Computed values

With HSE06, we obtain for Ba2CoCuN (space group P4/mmm) a calculated energy gap of 0.00 eV.
Calculations on PdNb2Te6 (space group C2/m) (-4.5% uniaxial strain along [010], other dimensions held) with HSE06 yield a calculated energy gap of 0.00 eV.
When NbSe2 (P-6m2) is measured, the band gap is 0 eV (a metal, no gap). Calculations on 4H-NbSe2 (space group P-6m2) with PBEsol+DMFT yield a calculated energy gap of 0.00 eV.
As measured, MnPt (P4/mmm) has a band gap of 0 eV (metallic, no gap). With PBEsol+DMFT, we obtain for MnPt (space group Pmma) a calculated energy gap of 0.00 eV.
With DD-RSH-CAM, we obtain for C20H14N2S6 (space group P21/c) a calculated energy gap of 2.53 eV.
Calculations on Y8Te3 (space group C2/m) with BEEF-vdW yield a calculated energy gap of 0.00 eV.
With r2SCAN+SOC, we obtain for ScCuO3 (space group R-3c) (on the lattice of GdCuO3) a calculated energy gap of 0.00 eV.
Calculations on MnSeTe (space group P3m1) with PBEsol yield a calculated energy gap of 0.00 eV.
Experimentally, Mo0.25W0.75S2 (alloy, P63/mmc) has a band gap of 2.27 eV (1 layer, 300 K, scanning tunnelling spectroscopy). Calculations on W3MoS8 (space group Imm2) with LDA yield a calculated energy gap of 0.90 eV.
With LDA, we obtain for ordered Ta0.25Nb0.75P (space group P21/m) (at 3 GPa) a calculated energy gap of 0.00 eV.
Calculations on ordered Mg0.25Hg0.25Zn0.5Te (space group Fmm2) with HSE06 yield a calculated energy gap of 1.79 eV.
Calculations on InAl2Sb3 (space group Imm2) (+0.75% shear strain between [010] and [100]) with r²SCAN yield a calculated energy gap of 1.26 eV.
Calculations on TlOCl (space group Pmmn) with HSE06+D3(BJ) yield a calculated energy gap of 1.94 eV.
With r²SCAN, we obtain for Ga2Al3AsSb4 (space group Cm) (-2% uniaxial strain along [010]) a calculated energy gap of 0.74 eV.
Calculations on Hf2MoPb (space group P4/mmm) with revTPSS yield a calculated energy gap of 0.00 eV.
With HSE06+D3(BJ), we obtain for TiTeSe2 (space group Pm) a calculated energy gap of 0.00 eV.
Calculations on ScB2N3 (space group P63/m) with r2SCAN+rVV10 yield a calculated energy gap of 1.75 eV.
With LDA, we obtain for Sr3BiO6 (space group R-3) (+1% uniaxial strain along [0001]) a calculated energy gap of 0.00 eV.
With r²SCAN, we obtain for Ca2BiI (space group P4/mmm) a calculated energy gap of 0.00 eV.
Calculations on MgHf2B6 (space group P6/mmm) (on the lattice of MgNb2B6) with HSE03 yield a calculated energy gap of 0.00 eV.
With LDA+U, we obtain for Cs2FeBrF6 (space group I4/mmm) (spins alternating (110) planes) a calculated energy gap of 0.71 eV.
With GW (G0W0@PBEsol), we obtain for AuCl3 (space group P21/c) (at 1 GPa) a calculated energy gap of 2.63 eV.
Calculations on Sc2Co4MgZn (space group Amm2) with HISS yield a calculated energy gap of 0.00 eV.
Calculations on Sc6O (space group P-31m) (-3.6% biaxial strain in the (0001) plane, other dimensions held) with r2SCAN+rVV10 yield a calculated energy gap of 0.00 eV.